Calculated properties

Compound  Symmetry  System  Method  Remark  Result  expt.
Mn2ZrTiO6  R3, #146  -  LDA  -  volume 10.8 Å³/atom  -
zinc(II) oxide  F-43m, #216  -  PBE  -  bulk modulus 130 GPa  ZnO (hexagonal, P63mc): bulk modulus = 143 GPa (polycrystal, 293 K)
CO2  C2  -  HSE06@PBE  -  theoretical band gap 10.05 eV  -
zirconium(IV) molybdate  -  2D form, +0.5% biaxial strain in its plane  PBE+D2  -  ionization potential 8.78 eV  -
MoSiC2  P3m1, #156  +4.5% biaxial strain in the (11-20) plane  optB86b-vdW  -  theoretical band gap 0.00 eV  -
Hf2Ag  I4/mmm, #139  -  PBEsol  -  lattice constant a 3.178 Å; lattice constant c 11.78 Å; density 12.98 g/cm³; mean distance to the nearest neighbour 2.966 Å; shortest distance from Ag to its first shell of neighbours 2.966 Å; longest distance from Ag to its first shell of neighbours 3.178 Å  -
Ga5InN6  P-3m1, #164  -  HSE06  -  theoretical band gap 1.97 eV  -
Mg3S2Se  P3m1, #156  -  HSE06  -  theoretical smallest direct gap 3.603 eV  -
K5PH2  P4/mmm, #123  -  PET-OMat-S+D3(BJ) (machine-learned potential)  without LO-TO splitting  highest zone-center phonon 715 cm-1  -
Fe2Co3Ni3  P4mm, #99  -  EAM (force field)  without LO-TO splitting  highest zone-center phonon 311 cm-1  -
TaMo3S8  Imm2  -2.25% biaxial strain in the (010) plane, other dimensions held  GFN1-xTB (tight binding)  doubtful: it relaxed to a cell whose proportions differ from the given one's by over 8%  density of states within about 0.4 eV of the Fermi level 0.329 states/eV per atom; energy relative to the unstrained cell 11.01 meV/atom; mean in-plane stress, positive in tension -4.833 GPa  -
CaMgO4  P21/c, #14  -  PBEsol  -  volume 11.0 Å³/atom  -
NaLi2Bi3S6  C2/m, #12  -  PBE+D4  -  volume 21.9 Å³/atom  -
Sc2BiO4Br  P4/mmm, #123  -  GW (G₀W₀@PBEsol)  -  theoretical smallest direct gap 3.876 eV  -
Ta4OsFe2Ir  R-3m, #166  -  PW91  doubtful: it includes the strain energy of another functional's geometry  formation energy -0.24 eV/atom  -
MoWO6  P4mm, #99  -  HSE06  -  theoretical band gap 1.20 eV  -
Mg3Y2Sb4  P-43m, #215  -  PBE  -  hole mass (harmonic mean over directions) 0.377 m_e  -
Cd4SSe2Te  Pm  -  PBEsol  -  volume 28.7 Å³/atom  -
L12 titanium trialuminide  -  -  PET-MAD-S 1.6 (machine-learned potential)  -  volume 15.5 Å³/atom  -
SrPbNb2O6  P4/mmm, #123  -  optB88-vdW  -  volume 13.6 Å³/atom  -
SnTi2O6  C2, #5  +1% biaxial strain in the (001) plane  PBEsol  -  energy relative to the unstrained cell 0.245 meV/atom; mean in-plane stress, positive in tension 0.203 GPa  -
antimony tritelluride  R-3m, #166  -2% biaxial strain in the (0001) plane  PET-MAD-S 1.6+D3(BJ) (machine-learned potential)  without LO-TO splitting  highest zone-center phonon 187 cm-1  unstrained Sb2Te3 (rhombohedral, R-3m): highest zone-centre phonon = 165 cm⁻¹ (Raman spectroscopy)
AlBN2  P-6m2, #187  -  PBE+D3(BJ)  doubtful  lattice constant c 6.766 Å  -
NbWTi2O8  Immm, #71  +4.5% uniaxial strain along [100], other dimensions held  r²SCAN  -  mean distance to the nearest neighbour 2.008 Å; shortest distance from Ti to its first shell of neighbours 2.000 Å; longest distance from Ti to its first shell of neighbours 2.031 Å  -
Li2InScO4  P-3m1  -  PBEsol  doubtful  hole mass (harmonic mean over directions) 1.437 m_e  -
MgGeHf2O6  R3, #146  -  TPSS  -  hole mass (harmonic mean over directions) 4.591 m_e  -
CoRu  Pm-3m, #221  -  PBEsol  -  density of states within about 0.2 eV of the Fermi level 1.704 states/eV per atom; mean Fermi velocity 3.142 10⁵ m/s; spin polarisation near the Fermi level -52.88 %; largest spin moment on one atom 1.288 μB  -
ScInN2  P4/mmm, #123  +3% uniaxial strain along [001]  r²SCAN  without LO-TO splitting  highest zone-center phonon 481 cm-1  -
Cd3Zn3C2Se2  Cmm2, #35  on the lattice of Cd3Zn3C2Te2  PBEsol  -  density of states within about 0.2 eV of the Fermi level 0.209 states/eV per atom  -
GaAlN2  P3m1, #156  -  GW (G₀W₀@PBE)  -  theoretical smallest direct gap 3.890 eV  -
LaAgV2O6  P4/mmm, #123  -  SCAN  -  magnetic moment 0.20 μB/atom  -
SnSi3  P3m1, #156  on the lattice of GeSi3  PBE  -  mean distance to the nearest neighbour 2.346 Å; mean distance from the Sn site to its 4 nearest neighbours 2.475 Å  -